Formula & Space group & Case & experiment & Theory & Remark & Result \\
\hline
orthorhombic Ag2GeS2Te & Cmc21 & - & - & MS0 & doubtful: it includes the strain energy of another functional's geometry & ΔHf -0.16 eV atom⁻¹ \\
orthorhombic KCO2H & Cmcm & - & - & MACE-MPA-0+D3(BJ) (machine-learned potential) & - & volume 14.4 Å³/atom \\
cubic MgYIr4 & F-43m & - & - & DFT-HSE06 & - & ΔHf -0.58 eV atom⁻¹ \\
tetragonal Ca4ZnO5 & I4 & (001) biaxial strain, ε = +0.5% & - & MACE-MPA-0 (machine-learned potential) & - & E_strained − E_unstrained 0.465 meV atom⁻¹; average in-plane normal stress (+ tensile, − compressive) 1.096 GPa \\
monoclinic Ta2IrAl5 & C2/m & uniaxially strained by +3.6% along [010] & - & TASK & - & calculated energy band gap 0.00 eV \\
rhombohedral LiIr2AgO6 & R3 & +2% [11-20] uniaxial strain, lateral dimensions fixed & - & DFT-PBEsol & - & average nearest-neighbour interatomic distance 1.995 angstrom; shortest bond length from O to its first coordination sphere 1.967 angstrom; longest O bond length in the first coordination shell 2.122 angstrom \\
cubic Pd3Cd & Pm-3m & - & - & PBEsol+DMFT & - & largest lasting magnetic moment of any d shell in the paramagnetic regime 0.045 μ_B; largest instantaneous d-shell magnetic moment 0.557 μ_B; quasiparticle mass enhancement 1.067 \\
rhombohedral Cd7Se5Te2 & R3m & - & - & Stillinger-Weber (force field) & - & bulk modulus K 49 GPa \\
tetragonal V2NbGa2 & P4/mbm & uniaxially strained by -0.8% along [110] & - & DFT-PBEsol & - & volume 14.6 Å³/atom \\
trigonal HfZr3P4 & P-3m1 & P-3m1 atomic arrangement with 5% mixed pairs & - & DFT-PBEsol & - & volume 18.0 Å³/atom \\
Ti5Al11 & P4mm & +1.2% uniaxial strain along [110] & - & EAM (force field) & - & volume 16.7 Å³/atom \\
monoclinic Y3Sc2SiTe5 & C2/m & (010)-plane biaxial strain: +1.6%, cell clamped out of plane & - & N12 & - & mean density of states in a window of roughly ±0.4 eV centred on EF 0.340 states/eV per atom \\
tetragonal HgFeRh4Al2 & P4/mmm & - & - & DFT-HSE06 & - & mean density of states in a window of roughly ±0.2 eV centred on EF 0.160 states/eV per atom; DOS spin polarization near EF -25.50 %; isotropic shear modulus μ (Hill approximation) 89.61 GPa; aggregate Young's modulus Y (VRH) 234.2 GPa; elastic stiffness c11 321.0 GPa; elastic stiffness c12 130.7 GPa \\
AgCuBi2O2Se2 & P-4m2 & - & - & DFT-r2SCAN & - & orientationally averaged effective hole mass (harmonic average) 0.517 m₀ \\
CsCl-type MnPd & - & (001) biaxial strain, ε = -1.2% & unstrained MnPd (Pm-3m): volume = 15.63 Å³/atom (diffraction) & WC & not the ground state & volume 14.6 Å³/atom \\
orthorhombic WCo & Pmma & - & - & DFT (LDA) & - & calculated energy band gap 0.00 eV \\
tetragonal Sr2Au10AlGa & P-4m2 & - & - & SevenNet-0 (machine-learned potential) & without LO-TO splitting & highest phonon wavenumber at q = 0 (without LO–TO splitting) 213 cm^-1 \\
AlB2-type USi2 & - & (10-10) biaxial strain, ε = +2% & - & DFT-r2SCAN & - & lowest Γ-point phonon frequency excluding acoustic modes (imaginary reported as negative) 157.9 cm^-1 \\
orthorhombic AgAl & Cmcm & - & AgAl (R-3m): volume = 17.18 Å³/atom (diffraction) & SG4 & - & volume 16.5 Å³/atom \\
cubic PtLi7 & Fm-3m & (001)-plane biaxial strain: +3%, cell clamped out of plane & - & LDA (VWN) & doubtful: the k-mesh, or the interpolation on it, may be too coarse & mean density of states in a window of roughly ±0.2 eV centred on EF 0.379 states/eV per atom \\
Cs2GeCl5Br & I4mm & - & - & DFT-r2SCAN & - & calculated energy band gap 2.20 eV \\
hexagonal Na2SeS & P63mc & (10-10) biaxial strain, ε = -1.6% & - & LMBJ & doubtful & orientationally averaged effective hole mass (harmonic average) 1.271 m₀ \\
trigonal Zn3PrBi2 & P-3m1 & - & - & DFT-HSE06 & - & net spin moment 0.35 μB per atom \\
monoclinic FrK2AgAu2Sb2 & C2/m & - & - & DFT-r2SCAN & - & electron band mass 0.25 m₀ \\
rhombohedral CuO & R3m & (0001) biaxial strain, ε = +1.6% & unstrained CuO (C2/c): volume = 10.13 Å³/atom (diffraction) & DFT-PBEsol & - & volume 11.2 Å³/atom \\
rhombohedral PbSrSbBr & R3m & - & - & DFT-HSE06 & - & calculated lowest direct band-gap energy E_dir 1.634 eV; median of the optical transition energies 3.973 eV \\
monoclinic SnS3 & P21/m & at 1.5 GPa & - & DFT-HSE06 & - & calculated energy band gap 0.56 eV \\
C10H7N3 & P-1 & -1.2% biaxial strain in the (010) plane & unstrained C10H7N3 (P-1): volume = 10.36 Å³/atom (114 K, diffraction) & PET-MAD-S 1.6+D3(BJ) (machine-learned potential) & - & volume 10.2 Å³/atom \\
monoclinic Ta8Nb2Pd & C2/m & - & - & LDA (VWN) & - & mean density of states in a window of roughly ±0.4 eV centred on EF 0.986 states/eV per atom \\
orthorhombic In3GaTe4 & Pmmm & uniaxially strained by -0.8% along [010] & - & DFT (LDA) & - & mean density of states in a window of roughly ±0.2 eV centred on EF 0.449 states/eV per atom \\
rhombohedral MgCdSTe & R3m & - & - & PET-MAD-S 1.6 (machine-learned potential) & - & ΔHf -0.98 eV atom⁻¹ \\
Ni3P-type Ta3Ge & - & - & - & DFT-PBEsol & - & volume 17.0 Å³/atom \\